Simulation summary

TaAsP (C2/m) / PBEsol / energy of formation: -0.64 eV/atom
triclinic Zn$_3$MgSi$_4$N$_8$ (P1, triclinic) / PET-OMAD-S (machine-learned potential) / energy of formation: -1.03 eV/atom
tetragonal silicon disulfide (I$\bar{4}$2d, tetragonal) / PET-OMat-S+D3(BJ) (machine-learned potential) / energy of formation: -0.75 eV/atom; vs experiment: SiS2 (Ibam): formation enthalpy -250 kJ/mol (298 K, thermochemical tables)
rhombohedral germanium selenide / r²SCAN (remark: doubtful: it includes the strain energy of another functional's geometry) / energy of formation: -0.16 eV/atom; vs experiment: GeSe (Pnma): formation enthalpy -50.3 kJ/mol, or -0.261 eV/atom (298.15 K, fluorine combustion calorimetry)
monoclinic Ga$_2$InScY$_2$N$_6$ (Cm, monoclinic) / r²SCAN+SOC (remark: doubtful: it includes the strain energy of another functional's geometry) / energy of formation: -0.97 eV/atom
trigonal Hg$_2$SSe (P3m1, trigonal) / PET-OMat-S (machine-learned potential) / energy of formation: -0.15 eV/atom
HfTiSiGe (Pm) / PBE (remark: doubtful: it includes the strain energy of another functional's geometry) / energy of formation: -0.70 eV/atom
Ti2SiGe (Pmn21) / LDA (remark: doubtful: it includes the strain energy of another functional's geometry) / energy of formation: -0.75 eV/atom
rhombohedral SnSi$_4$C$_3$Ge$_2$ (R3m, rhombohedral) / WC (remark: doubtful: it includes the strain energy of another functional's geometry) / energy of formation: 0.41 eV/atom
rhombohedral titanium indium oxide Ti$_3$InO$_6$ (R3, rhombohedral) / PBEsol / energy of formation: -2.57 eV/atom
monoclinic Pb$_3$BaS$_2$O$_{10}$ (Cm, monoclinic) / PW91 / energy of formation: -1.58 eV/atom
monoclinic calcium metavanadate (C2/m, monoclinic) / PBE / energy of formation: -2.64 eV/atom; vs experiment: formation enthalpy -2329 kJ/mol (298 K, Kubaschewski's thermochemical tables)
triclinic SnHfSe$_3$S (P1, triclinic) / LDA (remark: doubtful: it includes the strain energy of another functional's geometry) / energy of formation: -0.79 eV/atom
tetragonal magnesium tin zirconium oxide Mg$_2$SnZrO$_6$ (I4/m, tetragonal) / PBEsol / energy of formation: -2.35 eV/atom
monoclinic aluminum indium phosphide AlInP$_2$ (Cm, monoclinic) / PBE+D3 (remark: doubtful: it includes the strain energy of another functional's geometry) / energy of formation: -0.44 eV/atom
rhombohedral gallium scandium nitride GaScN$_2$ (R3m, rhombohedral) / MACE-MPA-0 (machine-learned potential) / energy of formation: -1.02 eV/atom
Cr$_2$AsPS$_8$, free-standing 2D crystal / LAK (remark: doubtful: it includes the strain energy of another functional's geometry) / energy of formation: -0.55 eV/atom
rhombohedral Al$_2$NP (R3m, rhombohedral) / PBE+D3(BJ) / energy of formation: -0.69 eV/atom
orthorhombic Al$_2$CdS$_2$O$_2$ (Imma, orthorhombic) / SCAN (remark: doubtful: it includes the strain energy of another functional's geometry) / energy of formation: -1.75 eV/atom
cubic hafnium silicate (F$\bar{4}$3m, cubic) / PBE / energy of formation: -2.97 eV/atom; vs experiment: HfSiO4 (I41/amd): formation enthalpy -2050 kJ/mol (powder, 298 K, drop solution calorimetry)
monoclinic tantalum tin selenide TaSnSe$_4$ (P2/m, monoclinic), free-standing 2D crystal, 1 monolayer / r²SCAN+rVV10 (remark: doubtful: it includes the strain energy of another functional's geometry) / energy of formation: -0.57 eV/atom
zinc-blende AlAs (F-43m) / PBE / energy of formation: -0.49 eV/atom; vs experiment: formation enthalpy -116.32 kJ/mol (298.15 K)
Sn5Ge3Si2 (R3m) / PBE (remark: doubtful: it includes the strain energy of another functional's geometry) / energy of formation: 0.13 eV/atom
monoclinic SnMg$_2$SiN$_4$ (P2$_1$, monoclinic) / SevenNet-0 (machine-learned potential) / energy of formation: -0.77 eV/atom